First-principles data

Formula	Space group	Case	Method	Néel temperature from energy mapping [K]	expt.
CoO	P42/mnm	transition: Néel	r²SCAN+U fit to orders, Monte Carlo	55	CoO (phase not stated): Néel temperature 293 K (single crystal, simultaneous cubic to pseudo-tetragonal structural transition)
Li₂GeIrO₆	Pnn2	transition: Néel	r²SCAN fit to orders, Monte Carlo	173	-
LiCoF₄	P2₁/c	-	r²SCAN+U fit to orders, Monte Carlo	119	Néel temperature 150 K (by neutron diffraction, on a powder)
Cs₂NiFeO₄	C2	transition: Néel	r²SCAN+U fit to orders, Monte Carlo	837	-